Calculated properties

spinel CdIn2O4 (space group Fd-3m) (on the r2SCAN structure) was studied in GLLB-SC, where its computed band gap equals 2.8 eV. ZnTe (r2SCAN+rVV10 optimized structure) was studied in DFT-HSE06, where its computed band gap equals 2.3 eV. In experiments on it, the band gap is 2.26 eV (298 K). fluorite ThO₂ (structure relaxed at the r²SCAN level) was studied in B3LYP, where its computed band gap equals 6.5 eV. Measurements on it find a band gap of 5.4 eV (fluorite (cubic), single crystal, spectroscopic ellipsometry). Rb(H₂SeO₃)(HSeO₃) (space group #19) (structure relaxed at the r²SCAN level) was studied in PBE0, where its computed band gap equals 6.4 eV. Measurements on it find an optical gap of 4.84 eV (single crystal, 293 K, optical absorption edge). Within revTPSS, scheelite-type BaMoO₄ (space group #88) is found to have a computed band gap of 4.2 eV. In experiments on it, the optical gap is 4.47 eV (scheelite, powder, ball-milled 30 min at 850 rpm, crystallite size 27 nm, UV-Vis absorption). Within DFT-HSE06, 1T-PtS2 (space group P-3m1) (on the r2SCAN+rVV10 structure) (remark: it relaxed far from the starting structure) is found to have a computed band gap of 1.2 eV. When it is measured, the band gap is 0.95 eV. Within PBE0, Pb₇Bi₄Se₁₃ (space group #12) (r2SCAN+rVV10 optimized structure) is found to have a computed band gap of 1.5 eV. Experimentally, it has a band gap of 0.29 eV (monoclinic). rock-salt TbN was studied in BLYP (remark: 4f levels left out), where its computed band gap equals 0.2 eV. Within rev-vdW-DF2, CsTbCdSe₃ (space group #63) (remark: 4f levels left out) is found to have a computed band gap of 2.0 eV. Measurements on it find a band gap of 2.67 eV (single crystal, (010) face). Within QSGW, rock-salt LiH (structure relaxed at the r²SCAN level) is found to have a computed band gap of 6.4 eV. cotunnite-type SnCl2 (space group Pnma) was studied in B3LYP (remark: it relaxed far from the starting structure), where its computed band gap equals 4.4 eV. Measurements on SnCl2 (Pnma) find a band gap of 3.9 eV. Within LAK, Na₂MnGe₂Se₆ (space group #140) (r2SCAN+rVV10 optimized structure) is found to have a computed band gap of 1.8 eV. In the lab, it shows an optical gap of 1.93 eV (an indirect gap, at an unstated temperature, by UV-vis-NIR spectroscopy). Ag5SbS4 (space group Cmc21) was studied in BEEF-vdW, where its computed band gap equals 0.8 eV. When Ag5SbS4 (Cmc21) is measured, the band gap is 1.62 eV (stephanite, powder, diffuse reflectance spectroscopy). cotunnite (PbCl₂) was studied in vdW-DF-cx, where its computed band gap equals 3.8 eV. In experiments on PbCl2 (Pnma), the band gap is 4.86 eV (orthorhombic, 5 K, from n=1 and n=2 excitons, assumed hydrogenic, exciton series). Within PBE0, red bronze KMo₃O₉ (space group #12) is found to have a computed band gap of 1.7 eV. Within PBE0, orthorhombic ZnSiN₂ (structure relaxed at the r²SCAN level) is found to have a computed band gap of 5.6 eV.